Formula  Space group  Case  Functional  Remark  Average volume per atom [A^3/atom]  measured
Sb3Th5  P6_3/mcm, no. 193  at 8 GPa  r2SCAN+D3(BJ)-ATM  -  28  -
chalcopyrite copper indium diselenide  I-42d, no. 122  -  SevenNet-l3i5 (machine-learned potential)  -  25  volume 24.24 Å³/atom (diffraction)
calcite-type sodium nitrate  -  -  PBE+D3  -  13  volume 12.50 Å³/atom (diffraction)
ordered Mo0.5W0.5S2  P-6m2, no. 187  -2% biaxial strain in the (0001) plane  GFN1-xTB (tight binding)  doubtful: it relaxed to a cell whose proportions differ from the given one's by over 8%  17  -
Mo4TaTi  P2/m, no. 10  +1.5% biaxial strain in the (001) plane  DFT-PBE  -  16  -
CdZn2S3  I-4m2  -  PBE+D3(BJ)  -  21  -
FeNi3Si2  P-3m1, no. 164  at 12 GPa  MACE-MPA-0 (machine-learned potential)  -  10  -
O2RuSSr  P4/mmm, no. 123  -  MACE-MPA-0 (machine-learned potential)  -  16  -
InTaS2Se2  Pm  +0.5% biaxial strain in the (100) plane  PBE+D3(BJ)  -  24  -
Co3O8Zn2  P6_3mc, no. 186  -1% biaxial strain in the (0001) plane  SevenNet-0+D3(BJ) (machine-learned potential)  -  10  -
Y2Sc5GaN8  P4/mmm  -  SevenNet-l3i5 (machine-learned potential)  -  12  -
AlFe4LiSe8  F-43m, no. 216  -  DFT-PBEsol  -  18  -
BiFeO6PbTi  Imm2, no. 44  -1.5% biaxial strain in the (100) plane  DFT-PBEsol  -  13  -
CdO3Zn2  Imm2, no. 44  +3% biaxial strain in the (001) plane  DFT-PBEsol  -  13  -
CsCl-type HfRu  -  -  SevenNet-0 (machine-learned potential)  -  17  volume 16.90 Å³/atom (diffraction)
O5WZr  Pmn2_1, no. 31  -  DFT-PBE  -  15  -